compound & space group & theory & calculated band gap [eV] & expt. \\
\hline
ZnLiNaS2 & I-4m2, #119 & hybrid DFT (HSE06) & 3.10 & ZnLiNaS2 (alloy, P-3m1): band gap 3.41 eV (UV-Vis transmission) \\